Crystal & Space group & System & Functional & Remark & Calculated VBM–CBM gap [eV] & observed \\
\hline
GeCSi10 & Cm & +2.25% shear strain between [010] and [001] & r2SCANh & - & 0.56 & - \\
Zn$_3$InGaO$_6$ & R3m & +3% uniaxial strain along [0001], other dimensions held & PBE+D3(BJ) & - & 0.79 & Zn3InGaO6 (amorphous): optical gap = 2.95 eV (298 K, nominal target composition, film Zn content differs, Tauc plot) \\
Ge4SSe2Te & Pm & +2.25% biaxial strain in the (001) plane & HSE & - & 1.27 & - \\
GeSi3O8 & Cmmm & +0.5% biaxial strain in the (001) plane & HSE06@PBE & - & 5.86 & - \\
wurtzite CdS & P63mc & +2.4% uniaxial strain along [0001], other dimensions held & mBJ & - & 2.65 & unstrained CdS (wurtzite, P63mc): band gap = 2.42 eV (at Γ) \\
Cs2RbBiH6 & Fm-3m & - & GGA-PBE & - & 2.02 & - \\
CsRbSn$_2$I$_6$ & P4/mmm & - & HSE06@PBE & - & 0.78 & Cs0.5Rb0.5SnI3 (alloy, Pnma): band gap = 1.5 eV (film, photoluminescence peak) \\
Ge$_2$Sb$_2$S$_2$Te$_3$ & Cm & at 6 GPa & PBE0@PBE & doubtful: the step to a band edge, which was taken from another method's bands, may not hold here & 0.78 & - \\
TiTa$_2$NbC$_4$ & P2/m & -0.8% uniaxial strain along [010] & GGA-PBE & - & 0.00 & - \\
cubic PbTiO3 & Pm-3m & - & mBJ & - & 2.18 & - \\
CuAu-ordered GaAlAs$_2$ & - & - & PW91 & - & 1.14 & - \\
MgZnGe2O6 & R3 & +4.5% biaxial strain in the (0001) plane & HSE06@PBE & - & 3.85 & - \\
MoSeTe & P$\bar{6}$m2 & - & DFT-LDA & - & 0.57 & - \\
In$_2$Ga$_6$Te$_3$Se$_5$ & P3m1 & - & HSE06@PBE & - & 1.06 & - \\
SnSi$_5$C$_6$ & Cm & - & LAK & - & 2.82 & - \\
W2MoN3 & Amm2 & -3% biaxial strain in the (010) plane & BLYP & - & 0.00 & - \\
Pb$_2$ZrNbO$_6$ & P4mm & at 7.5 GPa & DFT-LDA & - & 0.00 & - \\
shandite-type Ni$_3$Sn$_2$S$_2$ & - & at 5 GPa & GGA-PBEsol & - & 0.00 & Ni3Sn2S2 (R-3m) at ambient pressure: band gap = 0 eV (metallic, no gap) \\
Cu$_2$ZnGeTe$_4$ & I$\bar{4}$ & -0.8% biaxial strain in the (001) plane & HSE & - & 0.53 & - \\
GeHf$_3$O$_8$ & Cmmm & - & rev-vdW-DF2 & - & 2.35 & - \\
cubic STO & - & at 12 GPa & GGA-PBE & - & 1.92 & SrTiO3 (Pm-3m) at ambient pressure: band gap = 3.2 eV (powder, photoelectrochemical photocurrent spectrum) \\
ZnSnO3 & C2/m & - & GGA-PBEsol & - & 0.50 & ZnSnO3 (R-3): band gap = 3.7 eV (powder, optical absorption) \\
vaterite calcium carbonate (Ama2 model) & - & +2% biaxial strain in the (001) plane & PBE+D3(BJ) & - & 4.71 & - \\
ZnHgI$_4$ & P$\bar{4}$m2 & - & HSE06@PBE & - & 2.48 & - \\
θ-dinickel silicide & - & at 6 GPa & r²SCAN & - & 0.00 & Ni2Si (Pnma) at ambient pressure: band gap = 0 eV (metallic, no gap) \\
LiFeHf$_2$O$_6$ & Amm2 & - & HSE & not the ground state & 2.58 & - \\
C14 ZrMn$_2$ & - & spins ferromagnetic & GGA-PBEsol & - & 0.00 & - \\
Be$_2$Ge & Fm$\bar{3}$m & - & r²SCAN & - & 0.00 & - \\
CdSnGe$_2$O$_7$ & C2 & -2.4% biaxial strain in the (001) plane & HSE06@PBE & - & 3.72 & - \\
CdPbTe$_2$ & P$\bar{4}$m2 & on the lattice of CdHgTe2 & HSE & - & 0.78 & - \\
CuAu-type GaInP$_2$ & - & +0.8% biaxial strain in the (001) plane & GGA-PBE & - & 1.01 & unstrained Ga0.5In0.5P (alloy, F-43m): band gap = 1.9 eV (298 K, direct, disordered, lattice-matched to GaAs, spectroscopic ellipsometry) \\
Ca$_2$NbSnO$_6$ & P4/mmm & - & GGA-PBEsol & - & 0.00 & - \\